At the vdW-DF-cx level, Ba2OBr2 in Ibam (remark: without LO-TO splitting) shows a highest Γ-point phonon frequency of 420 1/cm.
At the MACE-MPA-0 (machine-learned potential) level, ordered Ta0.2Nb0.8P in C2/m (remark: without LO-TO splitting) shows a highest Γ-point phonon frequency of 388 1/cm.
According to PBE+D3(BJ), HfPtS4 in P2/m (remark: without LO-TO splitting) has a highest Γ-point phonon frequency of 347 1/cm.
At the PBE level, MnP-type NiSi in Pnma (-1.2% uniaxial strain along [001]) (remark: without LO-TO splitting) shows a highest Γ-point phonon frequency of 396 1/cm. As measured, NiSi (Pnma) has a highest zone-centre phonon of 398 cm⁻¹ (film, Raman scattering at room temperature).
At the PET-OMAD-S (machine-learned potential) level, Sn2Si4C5Ge in Cm (remark: without LO-TO splitting) shows a highest Γ-point phonon frequency of 789 1/cm.
At the rVV10 level, ordered Mo0.5W0.5Te2 in P-6m2 (remark: without LO-TO splitting) shows a highest Γ-point phonon frequency of 271 1/cm.
According to PET-OMat-S (machine-learned potential), VW2MoSi8 in P4/mmm (remark: without LO-TO splitting) has a highest Γ-point phonon frequency of 421 1/cm.
At the PET-OMat-S (machine-learned potential) level, ScAl4BN6 in P3m1 (remark: without LO-TO splitting) shows a highest Γ-point phonon frequency of 1107 1/cm.